Calculated properties

[PBE0@PBE] cadmium telluride: theoretical band gap = 2.16 eV [measured: band gap = 1.5 eV (sphalerite, at Γ)]
[rSCAN] α-magnesium: theoretical band gap = 0.00 eV [measured: band gap = 0 eV (a metal, no gap)]
[r2SCAN meta-GGA] aluminum nitride: theoretical band gap = 4.93 eV [measured: band gap = 5.9 eV (hexagonal, 293 K)]
[B3LYP] sodium yttrium sulfide (space group R-3m, no. 166): theoretical band gap = 3.68 eV [measured: NaYS2 (R-3m): band gap = 4.01 eV (doped, band edge in photoluminescence excitation)]